{"compound": "marcasite-type ruthenium diantimonide", "space_group": "No. 58", "system": "+1% isotropic strain within the (001) plane", "method": "rev-vdW-DF2", "volume [Å³/atom]": 22.7, "experiment": "unstrained RuSb2 (Pnnm): volume 21.05 Å³/atom (diffraction)"}
{"compound": "cubic tin(IV) nitride", "space_group": "No. 220", "method": "PW91", "volume [Å³/atom]": 15.3}
{"compound": "trigonal platinum dibismuthide", "space_group": "No. 164", "method": "GGA-PBE", "volume [Å³/atom]": 28.3, "experiment": "PtBi2 (Pa-3): volume 25.08 Å³/atom (diffraction)"}
{"compound": "HfZrO4", "space_group": "C2/m", "method": "MACE-MPA-0 (machine-learned potential)", "volume [Å³/atom]": 14.6}
{"compound": "tetragonal potassium hexachlorostannate(IV)", "system": "+1.2% isotropic strain within the (001) plane", "method": "GGA-PBE", "volume [Å³/atom]": 30.8, "experiment": "unstrained K2SnCl6 (P4/mnc): volume 27.61 Å³/atom (diffraction)"}
{"compound": "VCu2Ge", "space_group": "P4/mmm", "method": "SevenNet-l3i5 (machine-learned potential)", "volume [Å³/atom]": 13.1}
{"compound": "cubic silver(I) selenide", "space_group": "No. 225", "system": "+1.2% isotropic strain within the (001) plane", "method": "r²SCAN", "volume [Å³/atom]": 21.8, "experiment": "unstrained Ag2Se (P212121): volume 19.80 Å³/atom (diffraction)"}
{"compound": "rhombohedral PbZn4Se3Te2", "space_group": "No. 160", "method": "SevenNet-l3i5 (machine-learned potential)", "volume [Å³/atom]": 28.5}
{"compound": "tetragonal ordered Ge0.25Si0.75O2", "space_group": "No. 81", "system": "+1% axial strain in the [100] direction", "method": "rigid-ion Morse (force field)", "volume [Å³/atom]": 18.0}
{"compound": "monoclinic ordered Zr0.5Ti0.5O2", "space_group": "No. 8", "method": "rigid-ion Morse (force field)", "remark": "doubtful", "volume [Å³/atom]": 13.9}
{"compound": "orthorhombic Pb2SnSeTe2", "space_group": "No. 44", "system": "+1.6% isotropic strain within the (010) plane", "method": "CHGNet 0.3.0 (machine-learned potential)", "volume [Å³/atom]": 33.1}
{"compound": "rhombohedral CoNiSi4", "space_group": "No. 166", "system": "+1.5% axial strain in the [11-20] direction", "method": "GFN1-xTB (tight binding)", "volume [Å³/atom]": 14.2}
{"compound": "Mn2HgCd", "space_group": "Fm-3m", "system": "+2.4% uniaxial strain along [111]", "method": "GGA-PBE", "volume [Å³/atom]": 18.1}
{"compound": "trigonal PtOSe", "space_group": "No. 156", "method": "rev-vdW-DF2", "volume [Å³/atom]": 15.1}
{"compound": "rhombohedral ordered In0.4Ga0.6N", "space_group": "No. 160", "method": "LDA", "volume [Å³/atom]": 12.8}
{"compound": "tetragonal Hf3SiO8", "space_group": "No. 121", "method": "GGA-PBEsol", "volume [Å³/atom]": 10.4}